{"compound": "NaKCs₂OI₂", "space_group": "Immm", "system": "(001) biaxial strain, ε_∥ = +2.4%, ε_⊥ = 0", "method": "HSE06 hybrid DFT", "computed minimum direct band gap [eV]": 2.659}
{"compound": "T-NbYO₄", "method": "HSE06 hybrid DFT", "computed minimum direct band gap [eV]": 5.641, "experiment": "NbYO4 (monoclinic fergusonite, C2/c): band gap = 4.56 eV (powder, 300 K, diffuse reflectance)"}
{"compound": "CaCs₂Cl₂I₂", "space_group": "I4/mmm", "system": "+3% uniaxial deformation along [100]", "method": "DFT-LDA", "computed minimum direct band gap [eV]": 3.927}
{"compound": "CdS", "space_group": "P4₂/mnm", "system": "-3.6% uniaxial deformation along [110]", "method": "DD-r²SCANH+SOC", "computed minimum direct band gap [eV]": 2.760, "experiment": "unstrained CdS (hexagonal, P63mc): band gap = 2.42 eV"}
{"compound": "MgY4Se7", "space_group": "Cm", "system": "+1% uniaxial strain along [010]", "method": "DD-RSH-CAM", "computed minimum direct band gap [eV]": 2.240}
{"compound": "ordered Ga₀.₂₅Al₀.₇₅N", "space_group": "Amm2", "system": "-1.5% equibiaxial strain in (001)", "method": "HSE06 hybrid DFT", "computed minimum direct band gap [eV]": 4.561, "experiment": "Ga0.25Al0.75N (alloy, P63mc): band gap = 5.2 eV (film, doped, 295 K, photoluminescence)"}
{"compound": "Bi₂Au₂O₂SSe", "space_group": "P4mm", "method": "r²SCAN+D3(BJ)", "computed minimum direct band gap [eV]": 0.760}
{"compound": "SrPbHf2O6", "space_group": "Imm2", "system": "-1% uniaxial strain along [001]", "method": "r²SCANh", "computed minimum direct band gap [eV]": 4.871}
{"compound": "SrOF", "space_group": "C2/m", "method": "r²SCAN+D3(BJ)", "computed minimum direct band gap [eV]": 4.318}
{"compound": "ZnBeSe₂", "space_group": "P3m1", "system": "-4.5% strain along [0001], no Poisson relaxation", "method": "RS-DDH", "computed minimum direct band gap [eV]": 3.746}
{"compound": "HgGeF₆", "space_group": "R3̄m", "system": "same cell size and shape as HgHfF₆", "method": "LDA (VWN)", "computed minimum direct band gap [eV]": 1.811}
{"compound": "SiCN₂", "space_group": "Pmn2₁", "system": "+1% equibiaxial strain in (001)", "method": "DD-r²SCANH", "computed minimum direct band gap [eV]": 3.978}
{"compound": "ordered Mg₀.₂₅Zn₀.₇₅Te", "space_group": "P4̄m2", "method": "AM05", "computed minimum direct band gap [eV]": 1.389, "experiment": "Mg0.25Zn0.75Te (alloy, F-43m): band gap = 2.4 eV (UV-vis-NIR transmittance)"}
{"compound": "ordered Sn₀.₁₂₅Si₀.₈₇₅", "space_group": "Cm", "system": "+0.8% equibiaxial strain in (001)", "method": "B3PW91", "computed minimum direct band gap [eV]": 1.583}
{"compound": "Mg₂CdSeTe₂", "space_group": "C222", "method": "HSE06 hybrid DFT", "computed minimum direct band gap [eV]": 1.595, "direction-averaged hole mass m_h (harmonic mean) [m_e]": 0.425}
{"compound": "ordered HfS₀.₅Se₁.₅", "space_group": "P1̄", "method": "r²SCAN+rVV10", "computed minimum direct band gap [eV]": 0.816, "experiment": "HfS0.5Se1.5 (alloy, P-3m1): band gap = 1.35 eV (300 K, optical absorption edge)"}
{"compound": "CuBOSe", "space_group": "Cc", "system": "6 GPa", "method": "HISS+SOC", "computed minimum direct band gap [eV]": 3.086}
{"compound": "gamma-InSe", "space_group": "R3m", "system": "at 4 GPa", "method": "revM06", "computed minimum direct band gap [eV]": 2.663, "experiment": "InSe (rhombohedral, R3m) at ambient pressure: smallest direct gap = 1.35 eV"}
{"compound": "ordered Cd₂Sn₀.₅Ge₀.₅O₄", "space_group": "C2/m", "system": "+1.5% equibiaxial strain in (010)", "method": "DFT (PBEsol)", "computed minimum direct band gap [eV]": 0.292}
{"compound": "Ca₂Si", "space_group": "Fm3̄m", "system": "+1.5% uniaxial deformation along [001]", "method": "HSE06 hybrid DFT", "computed minimum direct band gap [eV]": 1.044, "experiment": "unstrained Ca2Si (Pnma): band gap = 0.9 eV (298 K)"}
{"compound": "Si4S7O", "space_group": "P1", "method": "HSE06 hybrid DFT", "computed minimum direct band gap [eV]": 4.037}
{"compound": "ordered In₀.₂₅Ga₀.₇₅P₀.₇₅Sb₀.₂₅", "space_group": "P3m1", "system": "2 GPa", "method": "HSE06 hybrid DFT", "computed minimum direct band gap [eV]": 0.379}
{"compound": "zinc-blende ZnS", "space_group": "F-43m", "system": "+1.6% biaxial strain in the (110) plane", "method": "HSE06 hybrid DFT", "computed minimum direct band gap [eV]": 3.115, "E_strain [meV atom⁻¹]": 3.993, "average in-plane normal stress (+ tensile, − compressive) [GPa]": 2.220, "experiment": "unstrained ZnS (β, F-43m): band gap = 3.6 eV (0 K)"}
{"compound": "Ti₂HfGeO₈", "space_group": "Immm", "method": "DFT-LDA", "computed minimum direct band gap [eV]": 1.704}
{"compound": "double perovskite InNaCs₂Br₆", "method": "HSE06 hybrid DFT", "computed minimum direct band gap [eV]": 3.113}
{"compound": "ScGaIn2S6", "space_group": "Pm", "system": "on the lattice of ScGaBi2S6", "method": "AM05", "computed minimum direct band gap [eV]": 1.669}
{"compound": "CsKPdGe2", "space_group": "P-6m2", "system": "+1% biaxial strain in the (10-10) plane", "method": "SOGGA", "computed minimum direct band gap [eV]": 0.366}
{"compound": "Ba3Hf2ZrO9", "space_group": "P-3m1", "method": "DFT-LDA", "computed minimum direct band gap [eV]": 3.513}
{"compound": "PdSiS₃", "space_group": "C2/m", "system": "-0.75% uniaxial deformation along [010]", "method": "HSE06 hybrid DFT", "computed minimum direct band gap [eV]": 2.579}
{"compound": "Rb₂SBr₄", "space_group": "I4/mmm", "method": "GW (G0W0 from PBEsol)", "computed minimum direct band gap [eV]": 4.119}
{"compound": "monoclinic HfO2", "space_group": "P21/c", "system": "+2% biaxial strain in the (010) plane", "method": "DD-PBE0", "computed minimum direct band gap [eV]": 6.141, "experiment": "unstrained HfO2 (monoclinic, P21/c): smallest direct gap = 5.61 eV (powder, 300 K, diffuse reflectance)"}
{"compound": "ordered AlAs₀.₂₅Sb₀.₇₅", "space_group": "I4̄2m", "system": "same cell size and shape as Ga₄AsSb₃", "method": "r2SCAN meta-GGA", "computed minimum direct band gap [eV]": 1.420}